Computed values

LDA run on orthorhombic ordered Cs0.5Rb0.5Li2Bi (Pmm2) finished: cell volume per atom = 29.9 Å³/atom
PBEsol+D3 run on orthorhombic ordered In0.2Al0.8Sb0.2As0.8 (Imm2), (001) biaxial strain, ε = +0.5% finished: computed minimum vertical band gap = 0.904 eV
SevenNet-l3i5 (machine-learned potential) run on HfTaNbC3 (I4mm) finished: cell volume per atom = 11.8 Å³/atom
HSE06 run on chalcopyrite AgAlSe2 finished: computed E_g = 2.33 eV; vs experiment: band gap = 2.7 eV (powder, diffuse reflectance)